DFT results

With r²SCAN, we obtain for K3Pt2O4 [No. 63] a cell volume per atom of 18 Å3/atom. When it is measured, the volume is 18.21 Å³/atom (diffraction).

With r²SCAN, we obtain for CaRu3B2 [P6/mmm] a cell volume per atom of 13 Å3/atom.

Calculations on ordered Te4I0.5Br0.5 [No. 1] with r²SCAN+rVV10 yield a cell volume per atom of 36 Å3/atom.

Calculations on Y2Rh2Sn [No. 127] with GGA-PBE yield a cell volume per atom of 21 Å3/atom.

With r²SCAN, we obtain for B2O3 [No. 9] a cell volume per atom of 11 Å3/atom. When B2O3 (P3121) is measured, the volume is 9.05 Å³/atom (diffraction).

With GGA-PBE, we obtain for Fe4Co3Al [R-3m] a cell volume per atom of 12 Å3/atom.

With GGA-PBE, we obtain for LiLa2AuO6 [No. 14] a cell volume per atom of 13 Å3/atom.

Calculations on ordered CoI0.5Br2.5 [No. 43] with r²SCAN+rVV10 yield a cell volume per atom of 25 Å3/atom.

Calculations on ErIr3B2 [No. 191] with GGA-PBE yield a cell volume per atom of 13 Å3/atom. As measured, ErIr3B2 (C2/m) has a volume of 13.11 Å³/atom (diffraction).

With r²SCAN+rVV10, we obtain for KNi3Br7 [No. 146] a cell volume per atom of 25 Å3/atom.

With r²SCAN+rVV10, we obtain for BaAl4Te7 [No. 31] a cell volume per atom of 33 Å3/atom.

With r²SCAN, we obtain for NaAg6O8 [No. 225] a cell volume per atom of 16 Å3/atom.

Calculations on Mg2RhH5 [No. 129] with r²SCAN yield a cell volume per atom of 9 Å3/atom.

With r²SCAN, we obtain for Th2SnN2Br [I4/mmm] a cell volume per atom of 23 Å3/atom.

With r²SCAN+rVV10, we obtain for In(OH)3 [R3c] a cell volume per atom of 9 Å3/atom.

With GGA-PBE, we obtain for LiZrCo4 [No. 216] a cell volume per atom of 13 Å3/atom.

With r²SCAN+rVV10, we obtain for NiCr2S4 [No. 11] a cell volume per atom of 16 Å3/atom.

Calculations on RhH [Fm-3m] with r²SCAN yield a cell volume per atom of 8 Å3/atom.

With r²SCAN, we obtain for AcCuS2 [No. 14] a cell volume per atom of 23 Å3/atom.

Calculations on NaH4BO4 [No. 88] with r²SCAN+rVV10 yield a cell volume per atom of 8 Å3/atom. In the lab, NaH4BO4 (P21/c) shows a volume of 8.88 Å³/atom (diffraction).

Calculations on Rb2CrMoF6 [No. 225] with GGA-PBE yield a cell volume per atom of 17 Å3/atom.

With GGA-PBE, we obtain for Cr2Te3 [P-31c] a cell volume per atom of 25 Å3/atom. Experiment gives it a volume of 24.27 Å³/atom (diffraction).

Calculations on Ca2Ni3F15 [No. 146] with r²SCAN+U yield a cell volume per atom of 13 Å3/atom.

With GGA-PBE, we obtain for Ni2Mn5O12 [No. 148] a cell volume per atom of 9 Å3/atom.

Calculations on CdMnV2O6 [No. 11] with PBE+U yield a cell volume per atom of 16 Å3/atom.

Calculations on KVNiAs2 [No. 129] with r²SCAN yield a cell volume per atom of 21 Å3/atom.

With r²SCAN+U+rVV10, we obtain for MnTcCl5 [No. 12] a cell volume per atom of 23 Å3/atom.

With r²SCAN, we obtain for K3Mo2Cl9 [No. 146] a cell volume per atom of 27 Å3/atom. In the lab, K3Mo2Cl9 (P63/m) shows a volume of 25.91 Å³/atom (diffraction).

With r²SCAN+U, we obtain for perovskite PrMnO3 a cell volume per atom of 12 Å3/atom. Experimentally, PrMnO3 (Pnma) has a volume of 12.15 Å³/atom (diffraction).

With r²SCAN+U, we obtain for La3Br7 [No. 229] a cell volume per atom of 31 Å3/atom.

With r²SCAN, we obtain for Li2AuGe [No. 216] a cell volume per atom of 15 Å3/atom. Measurements on Li2AuGe (F-43m) find a volume of 14.68 Å³/atom (diffraction).

Calculations on Ba2GeS4 [No. 62] with r²SCAN+rVV10 yield a cell volume per atom of 27 Å3/atom. When Ba2GeS4 (Pnma) is measured, the volume is 26.92 Å³/atom (diffraction).